DFT results

We ran MACE-MPA-0 (machine-learned potential) on N substituting for C (site 1 of 3) in Ta4Nb2C3 [P3m1] (1 in 12) and found that its energy of substitution is -0.34 eV. We ran optB88-vdW on Sr3Pd6Sn3As2P [Fmm2, orthorhombic] (remark: doubtful: it includes the strain energy of another functional's geometry) and found that its ΔH_mix relative to SrPd2SnP (I4mm) and SrPd2SnAs (I4mm) is -3.599 meV/atom. We ran PET-MAD-S 1.6 (machine-learned potential) on SrLa4Ag5 [P4/mmm] (remark: without LO-TO splitting) and found that its highest Γ-point phonon frequency is 114 cm^-1. We ran GAM on a neutral Ge-site vacancy (next to 5 Ge and 5 Mo) in Mo2SiGe3 [Cm, monoclinic] (36-atom cell, chemical potentials of the pure elements) (remark: doubtful: it includes the strain energy of another functional's geometry) and found that its E_form is 3.62 eV. We ran SevenNet-0+D3(BJ) (machine-learned potential) on a 2D form of TiGeTe4 [Cmc2_1, orthorhombic] (1L) and found that its heat of formation is -0.31 eV atom⁻¹. In experiments on undoped ZnP2 (beta, monoclinic, P21/c), the band gap is 1.6 eV (exciton optical spectroscopy). We ran r2SCAN+rVV10 on a Bi substitutional on P (site 1 of 4) in monoclinic ZnP2 (1 of 32 replaced) (remark: doubtful: the cell isn't fully relaxed) and found that its calculated largest Eg near the Fermi energy is 0.576 eV and its calculated electronic gap between occupied and empty levels is 0.576 eV. When a neutral Hf-on-Sc antisite in CaScHf2N4 [Imma] (32-atom cell, from the pure elements) is calculated with DFT-PBEsol, the E_form is 0.41 eV. When MnCo6P4 [P-6m2] is calculated with MACE-MPA-0 (machine-learned potential), the elastic constant C44 is 97.18 GPa and the ν (Hill average) is 0.305.